Computed values

When Ag2HgSiSe4 (I-42m, #121) is calculated with HSE06, the formation energy per atom is -0.36 eV/atom.
When half-Heusler ScAuSn (F-43m) is calculated with r²SCAN, the bulk modulus K is 101 GPa.
When SrCoF5 (P21/c) is calculated with r2SCAN+U, the bulk modulus K is 64 GPa.
We ran HSE06 on Ca2Ga2O5 (Ima2, #46) and found that its calculated band gap E_g is 4.02 eV.
When Sb (I-43m, #217) is calculated with diffusion Monte Carlo on cohesion (with LDA's fixed nodes), the DMC cohesive energy is 2.34 eV/atom. Experimentally, Sb (R-3m) has a cohesive energy of 63 kcal/mol (atomisation enthalpy at 300 K).
When the TlBiP2S6 (001) surface (P21, #4) is calculated with r2SCAN+rVV10, the surface energy per unit area is 0.28 J/m2.
We ran r²SCAN on the Ca2SF2 (0001) surface (P-3m1, #164) and found that its surface energy per unit area is 0.52 J/m2.
We ran r²SCAN on HoFe5Al7 (Imm2, #44) and found that its bulk modulus K is 122 GPa.
We ran the RPA on formation and cohesion (on r2SCAN's orbitals) on FeB-type ZrSi (remark: from hcp Zr) and found that its RPA-calculated E_form is -0.93 eV/atom. Measurements on ZrSi (Pnma) find a formation enthalpy of -37 kcal/mol (FeB type, 298 K).
We ran r2SCAN+rVV10 on Tb3ThC2 (R-3m, #166) and found that its formation energy per atom is -0.38 eV/atom.
When the NaPb2S3 (010) surface (Immm, #71) is calculated with r²SCAN, the work function φ is 4.86 eV.
We ran RPBE on MoRhP (Pnma) (compare: mixture) and found that its volume calculated with the RPBE functional is 13.95 Å³/atom and its RPBE enthalpy of formation ΔH_f at 0 K is -0.579 eV/atom.
We ran DD-r2SCANH with spin-orbit coupling on ScAsS4 (P-1, #2) and found that its DD-r2SCANH minimum direct gap minus fundamental gap is 0.05 eV.
When ilmenite-type MgSnO3 (R-3) is calculated with AFQMC on cohesion (against r2SCAN), the auxiliary-field quantum Monte Carlo correction to the cohesive energy is 0.00 eV/atom.
We ran G0W0 from r2SCAN on InSiS3 (R-3, #148) and found that its minimum direct band gap E_g (G0W0 on r2SCAN) is 3.44 eV and its G₀W₀/r²SCAN gap difference E_g(direct) − E_g(fundamental) is 0.53 eV.
We ran G0W0 with spin-orbit coupling on RbInTe2 (I4/mcm, #140) and found that its calculated band gap E_g is 2.10 eV.
When the ordered CaGe0.5Si0.5N2 (110) surface (I-42m, #121) is calculated with r²SCAN, the surface energy per unit area is 0.41 J/m2.
When Ba2CdTe3 (Pnma, #62) is calculated with a photovoltaic cell's simulation (drift-diffusion, with HSE06's gap and AMSET on r2SCAN's bands), the photovoltaic efficiency η under lamplight is 13.99 %, the FF under lamp light is 76 %, the short-circuit photocurrent normalised to incident optical power from the lamp is 189 mA/W and the PV cell open circuit voltage under lamp irradiation is 0.98 V.
We ran r²SCAN on ordered CdSiSb0.5P1.5 (C2, #5) and found that its atomic volume is 23.2 Å³/atom.
When the C15 HfCo2 (331) surface is calculated with r²SCAN, the work function φ is 3.88 eV.
We ran r²SCAN on Zr2Ta3Ge4 (P21/c, #14) and found that its formation energy per atom is -0.68 eV/atom.
When Al5C3N (P63mc, #186) is calculated with r²SCAN, the atomic volume is 11.3 Å³/atom. When Al5C3N (P63mc) is measured, the volume is 11.22 Å³/atom (diffraction).
We ran G0W0 from r2SCAN on ordered Hg0.4Cd0.4Zn0.2Se (C2, #5) and found that its calculated difference between the direct and fundamental G0W0 band gaps without excitonic effects is 0.00 eV.
We ran r²SCAN on L12 FeNi3 (Pm-3m, #221) and found that its net magnetic moment μ is 1.33 μB/atom. In experiments on it, the saturation moment per atom is 1.2 μB (Cu3Au type, 0 K, ordered state).